Calculated properties

PET-OMAD-S (machine-learned potential) predicts that hcp Ru (P6₃/mmc, No. 194) (under biaxial strain of +2.25% in the (10-10) plane) has a mean atomic volume of 13.7 A^3/atom. As measured, unstrained Ru (P63/mmc) has a volume of 13.57 Å³/atom (diffraction).
GGA-PBEsol gives BaO₂ (Pnma, No. 62) a mean atomic volume of 16.1 A^3/atom. Experiment gives BaO2 (I4/mmm) a volume of 16.33 Å³/atom (diffraction).
GGA-PBEsol predicts that Sb₂SrZn₂ (P-3m1, No. 164) (-3% uniaxial deformation along [11-20]) has a mean atomic volume of 26.1 A^3/atom. In experiments on unstrained Sb2SrZn2 (P-3m1), the volume is 27.06 Å³/atom (diffraction).
SevenNet-0 (machine-learned potential) gives C15 TaV₂ (under biaxial strain of -1.5% in the (001) plane) a mean atomic volume of 15.0 A^3/atom. In experiments on unstrained TaV2 (Fd-3m), the volume is 15.29 Å³/atom (diffraction).
SevenNet-0 (machine-learned potential) gives Co₂HfSi₂ (I4/mmm, No. 139) a mean atomic volume of 13.4 A^3/atom.
PET-OMat-S (machine-learned potential) gives FLi₂N (P-6m2, No. 187) (P = 5 GPa) a mean atomic volume of 8.5 A^3/atom.
r²SCAN predicts that SnO2 (P42/nmc) has a mean atomic volume of 11.4 A^3/atom. When SnO2 (P42/mnm) is measured, the volume is 11.92 Å³/atom (diffraction).
RPBE gives zinc-blende CSi a mean atomic volume of 10.6 A^3/atom. Experiment gives it a volume of 10.35 Å³/atom (diffraction).
r²SCAN gives In2GeSiO7 (Cm) (+1.5% biaxial strain in the (100) plane) a mean atomic volume of 12.6 A^3/atom.
PW91 predicts that B2 TiCo (Pm-3m) has a mean atomic volume of 13.2 A^3/atom.
PET-OMAD-S (machine-learned potential) gives Li3SbO4 (I4/mmm) (+2.4% biaxial strain in the (001) plane) a mean atomic volume of 9.5 A^3/atom. As measured, unstrained Li3SbO4 (P2/c) has a volume of 9.49 Å³/atom (293 K, diffraction).
GGA-PBE gives Al₂InN₄Y (P3m1, No. 156) a mean atomic volume of 13.8 A^3/atom.